DFT results

Q: What does r2SCAN meta-GGA give for In substituting for Si in Mn5Si3-type Zr5Si3 (P63/mcm) (1 in 12)?
A: The lattice parameter a is 8.034 Å, the unit cell dimension c is 5.602 Å, the average distance from the dopant site to its 11 nearest neighbors is 3.005 Å and the lattice volume change on a per-atom basis is 1.622 %.

Task: estimate the r2SCAN meta-GGA result for a Sn_Sb center in hexagonal Sc2SbSe (#187) (on 1 of 12 sublattice sites).
Answer: lattice parameter a 4.009 Å, unit cell dimension c 6.735 Å, average distance from the dopant site to its 6 nearest neighbors 2.873 Å and lattice volume change on a per-atom basis 0.117 %

Task: estimate the r2SCAN meta-GGA result for a Sn_Nb center in wolframite-type ScNbO4 (#13) (on 1 of 8 sublattice sites).
Answer: lattice parameter a 4.825 Å, unit-cell parameter b 5.696 Å, unit cell dimension c 5.115 Å, average distance from the dopant site to its 6 nearest neighbors 2.059 Å and lattice volume change on a per-atom basis 0.663 %

Q: What does r2SCAN meta-GGA give for Ba2Al2P2N (I4/mmm)?
A: The lattice parameter a is 4.044 Å, the unit cell dimension c is 21.42 Å, the density ρ is 3.836 g/cm^3, the average nearest-neighbor distance ⟨d_NN⟩ is 2.444 Å and the mean interatomic distance between nitrogen and its 4 nearest neighbouring atoms is 2.022 Å.

Task: estimate the r2SCAN meta-GGA result for Sc2Pt3CuSi4 (P-4m2).
Answer: lattice parameter a 3.898 Å and unit cell dimension c 10.45 Å

Task: estimate the DFT (PBEsol) result for a slab model of the (11-20) surface of Ge4C (~7 Å slab cut parallel to the {110} planes of the cubic parent structure).
Answer: lattice parameter a 6.432 Å, unit-cell parameter b 15.51 Å, average nearest-neighbor distance ⟨d_NN⟩ 2.146 Å and thickness between the outermost atoms 6.706 Å

Q: What does r2SCAN meta-GGA give for a Pt_P center in chalcopyrite-type CuPN2 (25% Pt doping)?
A: The lattice parameter a is 4.457 Å, the unit cell dimension c is 8.222 Å, the average distance from the dopant site to its 4 nearest neighbors is 2.049 Å and the lattice volume change on a per-atom basis is 6.536 %.

Task: estimate the r2SCAN meta-GGA result for trigonal YbCdGe (#157).
Answer: lattice parameter a 7.264 Å and unit cell dimension c 4.379 Å

In experiments on Cs2NaVCl6 (Fm-3m), a = 10.35 Å (296 K, diffraction).
Task: estimate the r2SCAN meta-GGA result for cubic Cs2NaVCl6 (#225).
Answer: lattice parameter a 10.34 Å

Q: What does DFT (PBEsol) give for tetragonal SnSi4CGe4 (#119)?
A: The lattice parameter a is 3.799 Å and the unit cell dimension c is 27.45 Å.

Q: What does r2SCAN meta-GGA give for a Te_S center in Nb2SC MAX phase (#194) (on 1 of 8 sublattice sites)?
A: The lattice parameter a is 3.343 Å, the unit cell dimension c is 11.68 Å, the average distance from the dopant site to its 6 nearest neighbors is 2.778 Å and the lattice volume change on a per-atom basis is 2.433 %.

Task: estimate the r2SCAN meta-GGA result for Cl substituting for S in Ag3GeS4 (I-42m) (1 in 16).
Answer: lattice parameter a 5.689 Å, unit cell dimension c 11.24 Å, average distance from the dopant site to its 4 nearest neighbors 2.845 Å and lattice volume change on a per-atom basis 1.683 %

Experiment gives PtCoO2 (R-3m) a = 2.82, c = 17.8 Å (delafossite).
Task: estimate the r2SCAN meta-GGA result for PtCoO2 delafossite.
Answer: lattice parameter a 2.825 Å, unit cell dimension c 17.85 Å, density ρ 11.55 g/cm^3, average nearest-neighbor distance ⟨d_NN⟩ 1.924 Å and mean interatomic distance between platinum and its 2 nearest neighbouring atoms 2.003 Å

Q: What does r2SCAN meta-GGA give for SrMgPd2Ga (I-4m2)?
A: The lattice parameter a is 4.253 Å and the unit cell dimension c is 11.54 Å.

Q: What does r2SCAN meta-GGA give for Zn substituting for In in La6In2C (Fm-3m) (1 in 8)?
A: The lattice parameter a is 10.31 Å, the average distance from the dopant site to its 12 nearest neighbors is 3.606 Å and the lattice volume change on a per-atom basis is -0.743 %.

Q: What does r2SCAN+D3(BJ) give for rhombohedral As3Se2 (#166)?
A: The lattice parameter a is 3.662 Å and the unit cell dimension c is 28.80 Å.

Experimentally, NdCuSi (P63/mmc) has a = 4.21, c = 7.829 Å (polycrystal, 295 K, powder X-ray diffraction).
Q: What does DFT (PBEsol) give for hexagonal NdCuSi (#194)?
A: The lattice parameter a is 4.129 Å, the unit cell dimension c is 7.923 Å, the density ρ is 6.695 g/cm^3, the average nearest-neighbor distance ⟨d_NN⟩ is 2.623 Å and the minimum atomic pair distance r_min is 2.384 Å.

Q: What does HSE06 hybrid DFT give for a P_O center in cubic Y2O3 (on 1 of 24 sublattice sites)?
A: The lattice parameter a is 10.67 Å, the average distance from the dopant site to its 4 nearest neighbors is 2.559 Å and the lattice volume change on a per-atom basis is 2.244 %.

Q: What does r2SCAN meta-GGA give for Ti substituting for Ni in L12 MnNi3 (Pm-3m) (1 in 24) (remark: doubtful)?
A: The lattice parameter a is 3.565 Å, the average distance from the dopant site to its 12 nearest neighbors is 2.561 Å and the lattice volume change on a per-atom basis is 1.441 %.

Task: estimate the r2SCAN meta-GGA result for tetragonal ScPtPd2 (#123).
Answer: lattice parameter a 3.984 Å and unit cell dimension c 3.959 Å

Q: What does HSE06 hybrid DFT give for Bi substituting for Si in ZnTiSiO5 (Cc) (1 in 4)?
A: The lattice parameter a is 7.174 Å, the unit-cell parameter b is 8.179 Å, the unit cell dimension c is 7.636 Å, the average distance from the dopant site to its 4 nearest neighbors is 2.074 Å and the lattice volume change on a per-atom basis is 4.442 %.

Q: What does r2SCAN meta-GGA give for a Si_Ga center in tetragonal YPd3Ga4 (#123) (on 1 of 16 sublattice sites)?
A: The lattice parameter a is 4.078 Å, the unit cell dimension c is 8.648 Å, the average distance from the dopant site to its 4 nearest neighbors is 2.439 Å and the lattice volume change on a per-atom basis is -0.471 %.

Q: What does HSE06 hybrid DFT give for a P_S center (next to 1 Ga, 1 Mg and 2 Sc) in orthorhombic MgScGaS4 (#74) (on 1 of 16 sublattice sites)?
A: The lattice parameter a is 7.357 Å, the unit-cell parameter b is 7.392 Å, the unit cell dimension c is 10.44 Å, the average distance from the dopant site to its 4 nearest neighbors is 2.607 Å and the lattice volume change on a per-atom basis is 0.749 %.

Q: What does r2SCAN meta-GGA give for an In_Al center in tetragonal RuCu3Al4 (#123) (on 1 of 16 sublattice sites)?
A: The lattice parameter a is 4.190 Å, the unit cell dimension c is 6.021 Å, the average distance from the dopant site to its 8 nearest neighbors is 2.672 Å and the lattice volume change on a per-atom basis is 1.849 %.